First-principles data

crystal & space group & case & theory & volume [Å³ per atom] & expt. \\
\hline
Sr$_2$HfNiO$_6$ & P4/mmm, #123 & ε$_{biax}$ = -0.75% in the (110) plane & PET-OMat-S (machine-learned potential) & 12.9 & - \\
RaPtCl6 & R-3m & - & SG4 & 26.4 & - \\
Ba$_2$UPbO$_6$ & Fm$\bar{3}$m, #225 & - & HSE & 17.9 & - \\
sulfur dioxide (SO$_2$) & Aea2, #41 & at 6 gigapascals & PET-MAD-S 1.6+D3(BJ) (machine-learned potential) & 13.7 & SO2 (Aea2) at ambient pressure: volume 18.45 Å³/atom (143 K, diffraction) \\
hexagonal delafossite ScCuO$_2$ & - & - & CHGNet 0.3.0+D3(BJ) (machine-learned potential) & 12.7 & volume 12.74 Å³/atom (290 K, diffraction) \\
FeCoNi$_3$ & R3m, #160 & at 4 gigapascals & r²SCAN & 10.6 & - \\
CoWAs$_2$ & P6$_3$/mmc, #194 & - & GGA-PBEsol & 14.6 & - \\
Nb16AgAu & C2/m & - & PET-MAD-S 1.6 (machine-learned potential) & 18.1 & - \\